Computed values

- Ge2 Sb1 Sc1 Te5 (P3m1, No. 156), uniaxial strain ∥ [11-20]: +1%: rev-vdW-DF2 average Poisson strain -0.274 %
- Cl1 O1 V1 (Pmmn, No. 59), under biaxial strain of +2.25% in the (001) plane: rVV10 volume per atom 16.7 Å³ per atom [measured: unstrained Cl1 O1 V1 (Pmmn): volume 16.44 Å³/atom (diffraction)]
- rock-salt HfN (Fm-3m), on the lattice of ScN: PW91 calculated band-gap energy 0.00 eV [measured: unstrained HfN (Fm-3m): band gap 0 eV (a metal, no gap)]
- Co1 Rh1 Ru1 Ta1 (Pmmm, No. 47): PET-OMat-S (machine-learned potential) wavenumber of the lowest-lying optical phonon at the Brillouin zone centre (negative if imaginary) 127.1 cm⁻¹